DFT results

- 2H delafossite cuprous chromite: r2SCAN+U maximum magnetic moment on an individual atom 2.44 μB, magnetization 0.00 T, E(lowest non-FM order) − E(FM) -7 meV per magnetic atom [measured: CuCrO2 (R-3m): ordered moment 2.8 μB (single crystal, for Cr, 5 K, neutron diffraction)]
- HfCaGeO5 (space group C2/c): r2SCAN volume per atom 13.3 Å³/atom
- Mo3Li2S4 (space group P1): r2SCAN elastic shear modulus 38 GPa, Young's modulus 98 GPa
- Li2Co(CO3)2 (space group Fdd2): r2SCAN mass per unit volume 2.71 g/cm3, E_hull (compound itself excluded from the hull) 39 meV/atom, cohesive energy (E_coh) 5.34 eV per atom
- lithium pyrosilicate (space group P-42_1m): HSE06 calculated bandgap energy 6.71 eV
- Sn6Fe6Sc (space group P6/mmm): r2SCAN mass per unit volume 8.16 g/cm3, E_hull (compound itself excluded from the hull) 51 meV/atom, cohesive energy (E_coh) 4.03 eV per atom, Fermi-level density of states 0.45 per eV per atom
- LiYF4 (space group I41/a): r2SCAN volume per atom 11.9 Å³/atom [measured: volume 11.93 Å³/atom (diffraction)]
- Sn6Co4Gd (space group I-42m): r2SCAN bulk modulus B_0 111 GPa
- (010) SnCu2Se2S surface (space group Cmc2_1): r2SCAN work function Φ 5.10 eV
- (001) TlKSe3 surface (space group Cmc2_1): r2SCAN surface energy γ 0.20 J m⁻²
- Ba4Ti11O26 (space group P1), (010) surface: r2SCAN+U surface energy γ 0.75 J m⁻²
- UCa3As4 (space group I4/mmm): r2SCAN+rVV10 formation energy -1.20 eV per atom